[r2SCAN] Sc2MoAl3 (R-3m): a = 5.353 Å, c lattice constant = 13.09 Å
[r2SCAN+SOC] A15 Nb3Ir, Al at the Ir position (AlIr), site fraction 1/8 (remark: doubtful: it includes the strain energy of another functional's geometry): energy of substitution = 1.04 eV
[r2SCAN] ordered Mn3Ge0.5Si0.5 (Pm-3) (remark: doubtful: the run may have ended in a false, metastable or unconverged electronic or spin state): density of states N(E) averaged over approximately EF ± 0.4 eV = 0.964 states/eV per atom, DOS spin polarization near EF = 42.04 %, largest local magnetic moment (spin contribution) = 1.846 μB
[r2SCAN] PdAu7 (Fm-3m): E_f = -0.05 eV atom⁻¹
[r2SCAN] NaInAs (P-1): B0 = 31 GPa
[HSE06] hexagonal FeGe (P6/mmm): total spin moment ms of the cell = 47.16 μB, largest local magnetic moment (spin contribution) = 2.823 μB [measured: ordered moment = 1.7 μB (hexagonal, for Fe, neutron diffraction)]
[PBEsol] TlHfS2Cl (P2_1/m), (010) surface plane, d_slab = 12.8 Å: surface formation energy = 0.44 J m-2
[r2SCAN+rVV10] Rh4Co5 (I4/mmm), Zn at the Co position (ZnCo) (next to 8 Co and 4 Rh), site fraction 1/15: energy of substitution = -0.22 eV
[r2SCAN+rVV10] Ti3Ir2NiGa3 (P-62m), (10-10) surface, 18.4 Å film: density of states N(E) averaged over approximately EF ± 0.2 eV = 0.501 states/eV per atom
[r2SCAN+rVV10] Hf4Se5Te3 (Pm), sheet, 2 layers: calculated VBM–CBM gap = 0.18 eV
[PET-MAD-S 1.6 (machine-learned potential)] Cs2HfCl4Br2 (C2/m) (remark: without LO-TO splitting): highest optical phonon frequency at Γ = 309 cm^-1
[HSE03] Sr2AuIn3 (Cm): density of states N(E) averaged over approximately EF ± 0.4 eV = 0.422 states/eV per atom
[HSE06+D3(BJ)] InGaSSe (C2/m), As at the S position (AsS), site fraction 1/6 (remark: doubtful): total spin moment ms of the cell = 0.500 μB, largest local magnetic moment (spin contribution) = 0.157 μB
[r2SCAN] Co4PdSe8 (I-4m2), Fe at the Co position (FeCo), site fraction 1/8: a = 7.062 Å, c lattice constant = 10.01 Å, average distance from the dopant site to its 6 nearest neighbors = 2.455 Å, volume change per atom = 0.683 %
[HSE06] Ga7NP2As4 (P1), neutral Ga vacancy (VGa) (site 3 of 7), 28-atom host supercell (remark: doubtful: the cells may differ in a second way, such as a distortion that only some of them made, so their differences needn't come from the stated change): calculated maximum gap around the Fermi energy = 0.621 eV
[r2SCAN+SOC] HfTa2MoC3 (R3m), (11-20) surface plane, d_slab = 7.8 Å (remark: doubtful: it includes the strain energy of another functional's geometry): surface formation energy = 3.45 J m-2
[OFR2] BaSrSn2Zn2Sb4 (Cm) (remark: doubtful: it includes the strain energy of another functional's geometry): mixing energy relative to BaSnZnSb2 and SrSnZnSb2 in the Cmc21 structure = 2.975 meV atom⁻¹
[HSE06] alpha-Ti3C2Si, Ga at the Si position (GaSi), site fraction 1/8: density of states N(E) averaged over approximately EF ± 0.4 eV = 0.246 states/eV per atom
[MGGAC] Ba4PI5 (C2/m), (100) surface plane, d_slab = 10.1 Å: ionisation energy = 5.02 eV
[HSE06] Mg2Pt (I4/mcm): calculated VBM–CBM gap = 0.00 eV
[HSE06] ScTaCo2Bi2 (Pmn2_1), (010) surface plane, d_slab = 8.6 Å: average nearest-neighbor distance ⟨dNN⟩ = 2.500 Å, z_max − z_min of the slab's atomic positions = 7.037 Å, minimum distance between any two atoms = 2.271 Å
[r2SCAN] AgGaS2 (Pna21): calculated VBM–CBM gap = 1.71 eV [measured: AgGaS2 (Pna21): band gap = 2.7 eV (nanostructure, 295 K, optical absorption)]
[r2SCAN] CoIrSi4 (P4/mmm): density of states N(E) averaged over approximately EF ± 0.4 eV = 0.285 states/eV per atom
[r2SCAN] Hg3STe2 (I-4m2): average volume per atom = 32.3 Å³ per atom
[r2SCAN] ScInAlN3 (P3m1), Pb at the In position (PbIn) (site 1 of 2), site fraction 1/6 (remark: doubtful: the moment doesn't fit the electron count, so bands are partly filled on this k-mesh): total spin moment ms of the cell = 0.875 μB, largest local magnetic moment (spin contribution) = 0.132 μB
[LDA] Au7AgIn6Sn2 (Pmm2), neutral Au vacancy (VAu) (site 2 of 5), 32-atom host supercell: density of states N(E) averaged over approximately EF ± 0.4 eV = 0.332 states/eV per atom
[HSE06] CaRhP (P2_13), C at the P position (CP), site fraction 1/8: density of states N(E) averaged over approximately EF ± 0.4 eV = 0.272 states/eV per atom
[r2SCAN] W2TiSiC4 (P3m1), B at the C position (BC) (next to 4 W), site fraction 1/16 (remark: doubtful: the average over energy may be far from the value at the Fermi level itself, and can even change the other way): density of states N(E) averaged over approximately EF ± 0.4 eV = 0.378 states/eV per atom
[GW (G0W0@r2SCAN)] HfVSnS6 (Cm) (remark: doubtful): calculated VBM–CBM gap = 0.54 eV
[HSE06] CaYPS (R3m): B0 = 70 GPa
[MS0] PtPbAsO6 (P312), neutral Pb interstitial (Pb(i)), 27-atom host supercell: density of states N(E) averaged over approximately EF ± 0.4 eV = 0.229 states/eV per atom
[HSE06] BaPdGe (P2_13), (001) surface plane, d_slab = 13.5 Å: electron work function = 2.95 eV